La3Ni2B2N3 (I4/mmm): theory against experiment

Superconducting temperature. Calculations give 1.4 K with isotropic Eliashberg theory in r2SCAN, 1.5 K with anisotropic Eliashberg theory in PBEsol, 1.6 K with r2SCAN, by McMillan's formula, 1.7 K with r2SCAN, by Allen and Dynes formula, 1.8 K with anisotropic Eliashberg theory in r2SCAN, 1.4 K with r2SCAN and 1 K with isotropic Eliashberg theory in PBEsol. Experiment gives 15 K (synthesized at high pressure).

Lattice constant a. Calculations give 3.757 Å with r2SCAN and 3.721 Å with PBEsol. Experiment gives 3.725 Å (tetragonal) and 3.712 Å (tetragonal).

Lattice constant c. Calculations give 19.88 Å with r2SCAN and 19.81 Å with PBEsol. In the lab it is 20.538 Å (tetragonal) and 20.563 Å (tetragonal).

Band gap. Calculations give 0.00 eV with r2SCAN+rVV10, 0.00 eV with PBEsol, 0.00 eV with LDA, 0.00 eV with rSCAN, 0.00 eV with PBE and 0.00 eV with r2SCAN. In the lab it is 0 eV (a metal, no gap).